{"formula": "Ti3V2CN4", "sg": "R3m", "xc": "PET-MAD-S 1.6 (machine-learned potential)", "ΔE_f [eV atom⁻¹]": -1.53}
{"formula": "CaSrGe2O6", "sg": "P4/mmm", "xc": "DFT-PBE", "ΔE_f [eV atom⁻¹]": -2.15}
{"formula": "Ge3Si", "sg": "P-4m2", "xc": "DFT-PBE", "cell volume per atom [Å³ per atom]": 23.0}
{"formula": "SnMgO2", "case": "sheet, +3% uniaxial strain along a shortest lattice vector, other dimensions held", "xc": "HSEsol", "remark": "doubtful", "VBM depth below vacuum [eV]": 4.52}
{"formula": "RbAuSe", "sg": "Cmcm", "case": "under biaxial strain of +1.6% in the (100) plane", "xc": "PW91", "cell volume per atom [Å³ per atom]": 34.6, "expt.": "unstrained RbAuSe (Cmcm): volume = 31.76 Å³/atom (diffraction)"}
{"formula": "RuTaO4", "sg": "Cmmm", "xc": "SevenNet-0 (machine-learned potential)", "cell volume per atom [Å³ per atom]": 11.5}
{"formula": "Ga2AlAs3", "sg": "Imm2", "case": "+1% axial strain in the [010] direction", "xc": "PBE+D4", "energy relative to the unstrained structure [meV/atom]": 0.761, "uniaxial stress (tension positive) [GPa]": 1.068}
{"formula": "AlInCu2", "sg": "P2/m", "xc": "SevenNet-l3i5 (machine-learned potential)", "remark": "doubtful: it relaxed to a cell whose proportions differ from the given one's by over 8%; without LO-TO splitting", "highest optical phonon frequency at Γ [cm^-1]": 272}
{"formula": "In2Si2O7", "sg": "C2/m", "xc": "B3LYP", "calculated E_g^dir [eV]": 4.762}
{"formula": "Ga2Al2N3Sb", "sg": "Pm", "xc": "PET-OMat-S (machine-learned potential)", "lowest optical-branch frequency at the BZ center (negative for an imaginary mode) [cm^-1]": 81.41}
{"formula": "Pd5Ni3", "sg": "Cmm2", "xc": "PET-OMat-S (machine-learned potential)", "cell volume per atom [Å³ per atom]": 13.8}
{"formula": "MgAl2SiO6", "sg": "P-6m2", "xc": "MACE-MPA-0+D3(BJ) (machine-learned potential)", "lowest optical-branch frequency at the BZ center (negative for an imaginary mode) [cm^-1]": -123.9}
{"formula": "KInClBr", "sg": "P4mm", "xc": "GW (G₀W₀@PBE)", "calculated E_g^dir [eV]": 4.306}
{"formula": "In3GaO6", "sg": "R3", "xc": "DFT-PBEsol", "unit-cell edge length a [Å]": 5.392, "c [Å]": 14.23, "density [g/cc]": 7.092, "average distance from each atom to its closest neighbor [Å]": 2.050}
{"formula": "BiScO3 (bismuth scandium oxide)", "sg": "R3m", "xc": "DFT-HSE06", "calculated electronic band gap [eV]": 4.22}
{"formula": "Mo3CrN4", "sg": "C2/m", "case": "at a pressure of 10 GPa", "xc": "DFT-r2SCAN", "near-Fermi-level density of states (DOS, window half-width ≈ 0.4 eV) [states/eV per atom]": 0.394}
{"formula": "H4NF phase I", "xc": "DFT-PBEsol", "ε_∞ (isotropic average)": 1.830, "static refractive index n(0) averaged over directions": 1.353, "birefringence Δn (n_e − n_o)": 0.001, "expt.": "refractive index = 1.315 (solid, at 589 nm, hexagonal)"}
{"formula": "Hf2TaNbN4", "sg": "Pmm2", "xc": "DFT-PBEsol", "remark": "doubtful", "Hf-site bond length averaged over the 6 nearest neighbours [Å]": 2.245}
{"formula": "L12 PdNi3", "xc": "MACE-MPA-0 (machine-learned potential)", "lowest optical-branch frequency at the BZ center (negative for an imaginary mode) [cm^-1]": 149.7}
{"formula": "NiCuIn", "sg": "P3m1", "xc": "RPBE", "cell volume per atom [Å³ per atom]": 15.5}
{"formula": "YbMg2SbBi", "sg": "P3m1", "case": "-2.25% axial strain in the [0001] direction", "xc": "DFT-PBE", "unit-cell edge length a [Å]": 4.742, "density [g/cc]": 6.336, "average distance from each atom to its closest neighbor [Å]": 2.971, "shortest Mg–neighbor distance in the first coordination shell [Å]": 2.892}
{"formula": "Be5ZnO6", "sg": "Cm", "xc": "DFT-PBE", "shortest Be–neighbor distance in the first coordination shell [Å]": 1.587, "maximum distance from Be to its first-shell neighbors [Å]": 1.728}
{"formula": "MgZnO2", "sg": "P3m1", "xc": "DFT-r2SCAN", "cell volume per atom [Å³ per atom]": 11.8}
{"formula": "Eu3Fe6Ga2", "sg": "Im-3m", "xc": "PBE+U", "unit-cell edge length a [Å]": 9.156}
{"formula": "TaMoMn4", "sg": "P63/mmc", "xc": "DFT-PBE", "unit-cell edge length a [Å]": 4.762, "c [Å]": 15.59}
{"formula": "Na6SiWO8", "sg": "P2", "case": "under biaxial strain of -0.5% in the (100) plane", "xc": "DFT-PBEsol", "remark": "doubtful", "electron effective mass m* [m_0]": 3.27}
{"formula": "CdNiO2", "sg": "P3m1", "case": "constrained to the CdZnO2 lattice", "xc": "DFT-HSE06", "magnetic moment [μB/atom]": 0.50}
{"formula": "LiAgB2C2", "sg": "P-3m1", "xc": "DFT-PBE", "cell volume per atom [Å³ per atom]": 8.9}
{"formula": "CsRbAu2O4", "sg": "Amm2", "xc": "DFT (LDA)", "remark": "doubtful: it relaxed to a cell whose proportions differ from the given one's by over 8%", "ΔE_f [eV atom⁻¹]": -1.05}
{"formula": "SnSSe", "sg": "P3m1", "case": "constrained to the GeSSe lattice", "xc": "rev-vdW-DF2", "bulk modulus B [GPa]": 71}
{"formula": "W4S3Se5", "sg": "P3m1", "case": "+2% biaxial strain in (0001), no Poisson relaxation", "xc": "PBE+D3(BJ)", "energy relative to the unstrained structure [meV/atom]": 11.47, "mean biaxial stress (tension positive) [GPa]": 4.871}
{"formula": "ZnTe", "sg": "F-43m", "case": "+2.4% biaxial strain in the (001) plane", "xc": "DFT (LDA)", "lowest optical-branch frequency at the BZ center (negative for an imaginary mode) [cm^-1]": 185.4}